DFT results

Compound	Symmetry	System	Method	Volume [Å³/atom]	expt.
Ta-V-W compound TaVW$_2$	No. 123	-	MACE-MPA-0 (machine-learned potential)	16.0	-
rhombohedral Sb	R-3m	at 1 GPa	DFT-PBEsol	29.2	Sb (R-3m) at ambient pressure: volume 29.99 Å³/atom (78 K, diffraction)
NaCl-type mercury sulfide	-	-	PET-OMAD-S (machine-learned potential)	20.2	HgS (F-43m): volume 25.05 Å³/atom (diffraction)
Ta	Im-3m	-	AM05	17.6	volume 18.06 Å³/atom (diffraction)
matlockite-type PbFBr	-	-	PET-OMAD-S (machine-learned potential)	21.7	volume 22.10 Å³/atom (diffraction)
Ga$_2$AlSbAs$_2$	No. 119	-	DFT-PBE	25.7	-
TaReMoP$_3$ (tantalum rhenium molybdenum phosphide)	No. 174	-	PBE+rVV10L	14.7	-
rocksalt titanium carbide	-	-	DFT-PBEsol	9.9	volume 10.13 Å³/atom (diffraction)